Within DFT-r2SCAN, RuCoNiSi6 (Imm2) (at 9 GPa) is found to have a lattice constant a of 3.720 Å, a lattice constant b of 5.493 Å, a lattice constant c of 11.30 Å, a density of 5.572 g/cm³, a mean distance to the nearest neighbour of 2.287 Å and a shortest distance from Si to its first shell of neighbours of 2.269 Å.
CoNiSe8V4 (P-1, triclinic) was studied in DFT-r2SCAN, where its lattice constant a equals 6.639 Å, its lattice constant b equals 6.776 Å, its lattice constant c equals 6.786 Å, its density equals 6.646 g/cm³, its mean distance to the nearest neighbour equals 2.425 Å and its shortest distance from Ni to its first shell of neighbours equals 2.447 Å.
C10H16N2O8Pd (P1, triclinic) (P = 1 GPa) was studied in rVV10, where its lattice constant a equals 4.739 Å, its lattice constant b equals 5.053 Å, its lattice constant c equals 13.33 Å, its density equals 2.186 g/cm³, its mean distance to the nearest neighbour equals 1.148 Å and its shortest distance from C to its first shell of neighbours equals 1.096 Å. In the lab, C10H16N2O8Pd (P1) shows a = 4.886, b = 5.16, c = 13.365 Å (single crystal, 200 K, single-crystal X-ray diffraction, on the paper's own axes).
ScPt2Zn (P4/mmm) was studied in DFT-PBEsol, where its lattice constant a equals 3.308 Å, its lattice constant c equals 5.709 Å, its density equals 13.30 g/cm³ and its mean distance to the nearest neighbour equals 2.725 Å.
Within DFT-r2SCAN, AgPt2Ru3 (Cm, monoclinic) ((001) in-plane biaxial strain of -0.5%) is found to have a lattice constant a of 14.29 Å, a lattice constant b of 2.711 Å, a lattice constant c of 4.800 Å, a density of 15.16 g/cm³, a mean distance to the nearest neighbour of 2.635 Å and a shortest distance from Pt to its first shell of neighbours of 2.615 Å.
Within DFT-r2SCAN, AgAsNi2O6 (R3, rhombohedral) (ferromagnetic order) is found to have a lattice constant a of 4.969 Å, a lattice constant c of 14.40 Å, a density of 6.409 g/cm³ and a mean distance to the nearest neighbour of 1.899 Å.
Within DFT-r2SCAN, CsHP2MoO9 (P21/c) is found to have a lattice constant a of 6.271 Å, a lattice constant b of 14.12 Å, a density of 3.313 g/cm³, a mean distance to the nearest neighbour of 1.601 Å and a β of the conventional cell of 99.79 °. As measured, CsHP2MoO9 (P21/c) has a = 6.265, b = 14.231, c = 9.67 Å (single crystal, single-crystal X-ray diffraction, on the paper's own axes).
Within DFT-r2SCAN, KLiSe (P4/nmm, tetragonal) is found to have a lattice constant a of 4.494 Å, a lattice constant c of 7.215 Å, a density of 2.849 g/cm³ and a mean distance to the nearest neighbour of 2.868 Å. Experimentally, it has a = 4.517, c = 7.241 Å (Guinier X-ray powder diffraction).